DFT results

* CsFeSe2 [Immm], no spin: WC (remark: doubtful) average DOS within approximately ±0.4 eV of the Fermi level 0.999 states/eV per atom
* monoclinic CaZrMn$_4$Si$_4$ [No. 12]: DFT (PBEsol) D$_{calc}$ 5.248 g/cm3, average nearest-neighbour interatomic distance 2.425 Å, length of lattice vector a 10.88 Å, unit-cell edge length b 3.816 Å, c 7.517 Å, angle β between the conventional lattice vectors a and c 110.1 degrees
* rhombohedral CoCu$_2$Al [No. 160]: PET-OMat-S (machine-learned potential) bulk modulus B$_0$ 135 GPa
* TaTi2Co8Ni [Pmm2]: MACE-MPA-0 (machine-learned potential) (remark: without LO-TO splitting) highest Γ-point phonon frequency 280 1/cm
* monoclinic CrFe$_2$As$_6$ [No. 10]: DFT (PBE) mean atomic volume 15.9 Å³/atom
* fluorite silica: CHGNet 0.3.0 (machine-learned potential) mean atomic volume 8.4 Å³/atom; vs experiment: SiO2 (P3221): volume = 12.55 Å³/atom (diffraction)
* hexagonal ScFe$_3$Mn$_3$Sn$_6$ [No. 183], -0.75% (0001) biaxial strain: DFT (PBE) net magnetization 1.05 Bohr magnetons per atom
* orthorhombic ScBa$_2$Cu$_3$O$_7$ [No. 47], at p = 8 GPa: DFT (r2SCAN) theoretical energy band gap 0.00 eV
* rhombohedral RuCo$_2$NiSi$_8$ [No. 160], uniaxial strain ∥ [0001]: -2%: MACE-MPA-0 (machine-learned potential) mean atomic volume 13.5 Å³/atom
* InGaP2 [Pmn21], -2.25% biaxial strain in the (001) plane: DFT (r2SCAN) (remark: without LO-TO splitting) highest Γ-point phonon frequency 381 1/cm; vs experiment: unstrained InGaP2 (alloy, F-43m): highest zone-centre phonon = 372 cm⁻¹ (infrared transmission)
* Zr$_2$InC MAX phase, -1.5% (0001) biaxial strain: vdW-DF-cx average DOS within approximately ±0.2 eV of the Fermi level 0.290 states/eV per atom
* tetragonal Hg$_2$SnSe$_2$Te [No. 139]: DFT (PBE) mean atomic volume 26.6 Å³/atom